Task: estimate the DFT-PBEsol result for Pb4Se3Te [Pmmm].
Answer: formation energy from the elements -0.48 eV per atom

Q: What does DFT-PBEsol give for Mg2Zr2Li [I4/mmm]?
A: The V/N is 20.5 Å3/atom.

Q: What does DFT-PBEsol give for LaIr2Ga2 [I4/mmm]?
A: The minimum optical phonon frequency ω_min at the Γ point (imaginary modes negative) is 93.09 cm^-1.

Q: What does DFT (LDA) give for P2Sb2S3 [R-3m]?
A: The mean density of states in a window of roughly ±0.2 eV centred on EF is 0.259 states/eV per atom.

Q: What does DFT-HSE06 give for Ba4CaSe5 [R-3m]?
A: The V/N is 34.3 Å3/atom.

Task: estimate the WC result for CaCuF6 [R-3] (+0.8% biaxial strain in the (0001) plane).
Answer: magnetic moment per atom 0.12 μ_B/atom

Task: estimate the AM05 result for ZrV3Ru4 [Im-3m] (remark: doubtful: it includes the strain energy of another functional's geometry).
Answer: enthalpy of mixing ΔH_mix from the Pm-3m end members VRu and ZrRu 90.64 meV/atom

Q: What does DFT-r2SCAN give for ScBiAs2O8 [Pnc2]?
A: The crystallographic density Dx is 6.175 g cm⁻³, the average nearest-neighbor distance is 1.802 angstrom, the unit-cell edge length a is 5.122 angstrom, the cell length b is 4.794 angstrom, the c is 11.65 angstrom and the mean separation ⟨d⟩ between bismuth and its 8 closest neighbors is 2.450 angstrom.

Task: estimate the DFT-r2SCAN result for RuCuBi2O6 [R3] (remark: not the ground state; doubtful).
Answer: minimum optical phonon frequency ω_min at the Γ point (imaginary modes negative) 84.64 cm^-1

Q: What does r2SCAN+rVV10 give for ScZn2SbS6 [R3]?
A: The directionally averaged hole effective mass (harmonic mean) is 0.825 m0.

Q: What does PET-OMat-S (machine-learned potential) give for Mg2STe [P3m1] (-2% strain applied along the [0001] axis)?
A: The V/N is 28.2 Å3/atom.

Q: What does DFT-HSE06 give for FeNiAl2 [P4/mmm] (in the unit cell of FePdAl2) (remark: without LO-TO splitting)?
A: The ω_max(Γ) is 360 cm^-1.

Q: What does DFT-PBEsol give for MnSnF6 [P-1]?
A: The largest atomic spin magnetic moment is 4.287 Bohr magnetons.

Q: What does PET-OMAD-S (machine-learned potential) give for Zn5S4Te [P3m1] (-2% strain applied along the [1-100] axis)?
A: The V/N is 20.7 Å3/atom.

Task: estimate the DFT (LDA) result for GaGe2Bi [I-42d] (in the unit cell of GaGe2Sb).
Answer: mean density of states in a window of roughly ±0.2 eV centred on EF 0.098 states/eV per atom

Q: What does DFT (LDA) give for ZrTe2 [R-3m] (uniaxial strain ∥ [11-20]: +2.4%, transverse dimensions constant)?
A: The mean density of states in a window of roughly ±0.2 eV centred on EF is 0.282 states/eV per atom and the ⟨vF⟩ is 4.366 10⁵ m/s.

Q: What does DFT-PBEsol give for KRb2Cu3As2 [R-3m]?
A: The static dielectric constant is 13.8.

Task: estimate the optB88-vdW result for alpha-WO3 [P4/nmm] (sheared by +1.5% between the [001] and [110] axes).
Answer: minimum optical phonon frequency ω_min at the Γ point (imaginary modes negative) -210.6 cm^-1

Q: What does DFT-PBEsol give for Y2ScAlN4 [Pmmm]?
A: The directionally averaged hole effective mass (harmonic mean) is 0.300 m0, the isotropic shear modulus μ (Hill approximation) is 128.9 GPa, the modulus of elasticity (Hill average) is 314.4 GPa, the Voigt-Reuss-Hill Poisson ratio ν_VRH is 0.219 and the longitudinal sound speed in the polycrystalline material is 8.356 km s⁻¹.

Task: estimate the WC result for Cs2NaAsBr2Cl4 [I4/mmm].
Answer: formation energy from the elements -1.72 eV per atom

Q: What does r2SCAN+rVV10 give for HfSSe [C2/m] (in the unit cell of PtSSe) (remark: without LO-TO splitting)?
A: The ω_max(Γ) is 338 cm^-1.

Task: estimate the DFT-PBEsol result for Cd5S2Te3 [I-4m2].
Answer: calculated Eg 0.52 eV

Task: estimate the DFT-PBEsol result for Be4SeS3 [Amm2].
Answer: V/N 15.5 Å3/atom

Q: What does LMBJ give for ScGaN2 [P4/nmm]?
A: The calculated minimum direct energy gap is 1.524 eV.

Task: estimate the rev-vdW-DF2 result for B11 TiAu [P4/nmm] (+1.6% uniaxial strain along [001]).
Answer: V/N 16.9 Å3/atom
In the lab, unstrained TiAu (Pm-3m) shows a volume of 17.23 Å³/atom (diffraction).

Task: estimate the r2SCAN+rVV10 result for graphite (C) [P63/mmc] (+3.6% shear strain between [11-20] and [0001]).
Answer: average nearest-neighbor distance 1.418 angstrom, shortest bond length from C to its first coordination sphere 1.418 angstrom and longest center-to-vertex distance in the C coordination polyhedron 1.418 angstrom

Q: What does DFT-r2SCAN give for YAlO3 [P6_3cm]?
A: The static dielectric constant is 11.5.
Measurements on YAlO3 (Pnma) find a static permittivity of 15.7 (at microwave frequency).

Task: estimate the DFT-HSE06 result for LaIrZn [P-6m2] (+2.4% uniaxial strain along [1-100], other dimensions held).
Answer: calculated Eg 0.00 eV

Task: estimate the DFT-PBEsol result for CsNdS2 [P6_3/mmc] (external pressure of 1 GPa).
Answer: relative volume change -2.285 %

Q: What does DFT-HSE06 give for rhombohedral CdSnO3?
A: The V/N is 13.1 Å3/atom.

Task: estimate the r2SCAN+rVV10 result for V2MoCo9 [P-3m1].
Answer: mean density of states in a window of roughly ±0.4 eV centred on EF 0.799 states/eV per atom and enthalpy of mixing ΔH_mix from the Pm-3m end members VCo3 and MoCo3 7.464 meV/atom

Task: estimate the DFT-HSE06 result for HfSi2C3 [Imm2].
Answer: minimum optical phonon frequency ω_min at the Γ point (imaginary modes negative) 164.1 cm^-1